Formula  Symmetry  System  Theory  Remark  Result  observed
La$_2$VMoN$_4$  #187  lattice fixed to that of La$_2$TiMoN$_4$  GGA-PBE  -  density of states within about 0.2 eV of the Fermi level 0.426 states/eV per atom  -
2H-CdI2  P-3m1  -  PBE+D3  -  formation energy -0.95 eV per atom  formation enthalpy = -203 kJ/mol, or -0.701 eV/atom (CdI2 type)
NaO  #71  -  r²SCAN+D3(BJ)  -  electron effective mass 0.75 electron masses  -
TiAl$_3$  #25  -  r2SCAN meta-GGA  -  formation energy -0.27 eV per atom  TiAl3 (γ, I4/mmm): formation enthalpy = -142.3 kJ/mol
Pd$_2$SeTe  #187  -2% (0001) biaxial strain  GGA-PBE  -  strain normal to the (0001) plane 2.413 %  -
Mg$_2$GeSiN$_4$  #7  uniaxial [001] strain of +0.75%  GGA-PBE  -  lattice constant a 5.121 Å; lattice constant b 6.563 Å; lattice constant c 5.461 Å; density 3.716 g/cm³; mean distance to the nearest neighbour 1.871 Å; shortest distance from Ge to its first shell of neighbours 1.856 Å  -
infinite-layer SrCuO$_2$  #123  -  AM05  -  mean Fermi velocity 6.453 10⁵ m/s  -
CoNiSi$_2$  #4  -  r²SCAN+rVV10  doubtful: it includes the strain energy of another functional's geometry  formation energy -0.47 eV per atom  -
Ru$_4$Ge$_3$Si  #146  -  PET-MAD-S 1.6+D3(BJ) (machine-learned potential)  -  volume 13.8 Å³ per atom  -
Fe$_2$OF$_3$  #63  -  GGA-PBE  not the ground state  density 4.231 g/cm³; mean distance to the nearest neighbour 2.002 Å; lattice constant a 7.073 Å; lattice constant b 6.640 Å; lattice constant c 6.175 Å; shortest distance from Fe to another atom 1.898 Å  -
Y$_4$Al$_4$Ge$_3$Si  #38  +3% (001) biaxial strain  GGA-PBEsol  -  volume 20.5 Å³ per atom  -
Na$_4$Li$_2$FeO$_4$  #137  -  PBE+U  -  volume 12.2 Å³ per atom  -
CdSiO$_3$  #8  -  r2SCAN meta-GGA  -  theoretical smallest direct gap 0.300 eV  CdSiO3 (P21/c): band gap = 5.1 eV (powder, 10 K, synchrotron UV-VUV luminescence excitation edge)
BaSr$_2$O$_3$  #164  uniaxial [0001] strain of -3%  SevenNet-l3i5 (machine-learned potential)  without LO-TO splitting  highest zone-center phonon 401 cm⁻¹  -
Fe$_2$CTe  #26  -  PET-OMat-S (machine-learned potential)  -  volume 12.9 Å³ per atom  -
C11b WSi$_2$  -  -  r2SCAN meta-GGA  -  lowest optical phonon at the zone centre (negative if imaginary) 264.2 cm⁻¹  -
Nb$_2$O$_5$  #59  uniaxial [001] strain of -2%  GGA-PBEsol  -  lattice constant a 3.827 Å; lattice constant b 12.95 Å; lattice constant c 3.874 Å; density 4.597 g/cm³; mean distance to the nearest neighbour 1.869 Å; shortest distance from Nb to its first shell of neighbours 1.802 Å  unstrained Nb2O5 (phase not stated): density = 4.5 g/cm³
In2O3  R3m  -  SevenNet-l3i5+D3(BJ) (machine-learned potential)  -  formation energy -1.57 eV per atom  In2O3 (bixbyite, Ia-3): formation enthalpy = -926 kJ/mol, or -1.92 eV/atom
NaScMn$_4$As$_4$  #12  under biaxial strain of +2% in the (010) plane, other dimensions fixed  GGA-PBE  -  density of states within about 0.2 eV of the Fermi level 0.619 states/eV per atom; spin polarisation near the Fermi level -10.49 %; largest spin moment on one atom 2.076 μB  -
GaAlN$_2$  #160  -  GGA-PBEsol  without LO-TO splitting  highest zone-center phonon 707 cm⁻¹  -
Au$_3$In$_4$  #139  -  WC  -  density of states within about 0.2 eV of the Fermi level 0.290 states/eV per atom  -
CdMnTi$_2$O$_6$  #146  -  LDA+U  -  largest spin moment on one atom 4.566 μB  -
BaHfTi$_2$O$_7$  #74  -  LAK  doubtful: it includes the strain energy of another functional's geometry  formation energy -3.39 eV per atom  -
L12 Pt$_3$Mn  #221  -  GGA-PBEsol  -  magnetic moment 1.04 μB per atom  saturation moment per atom = 1.03 μB (Cu3Au type, 77 K)
3R-MoS$_2$  -  at a pressure of 6 GPa  optB88-vdW  -  lowest optical phonon at the zone centre (negative if imaginary) 288.3 cm⁻¹  -
Pb$_2$HfSnO$_6$  #25  -2% (010) biaxial strain  PET-OMat-S (machine-learned potential)  -  volume 14.1 Å³ per atom  -
Ga$_2$AlNAs$_2$  #8  -  PET-OMat-S (machine-learned potential)  -  bulk modulus 81 GPa  -
cubic perovskite PbHfO$_3$  -  at a pressure of 8 GPa  r2SCAN meta-GGA  -  theoretical smallest direct gap 2.946 eV  PbHfO3 (perovskite, Pbam) at ambient pressure: band gap = 3.4 eV (optical measurement)
Cu$_5$S$_3$Se$_2$  #160  -  PET-OMat-S (machine-learned potential)  -  lowest optical phonon at the zone centre (negative if imaginary) 29.34 cm⁻¹  -
Y2Re4GaGeC2  Amm2  -  GGA-PBEsol  -  formation energy -0.28 eV per atom  -
CuC2N2Te2  C2/m  -  PBE+D3(BJ)  -  mean distance from the Te site to its first shell of neighbours 2.029 Å  -
Ni$_2$GeSi  #31  +3% (001) biaxial strain  SevenNet-l3i5 (machine-learned potential)  -  volume 13.0 Å³ per atom  -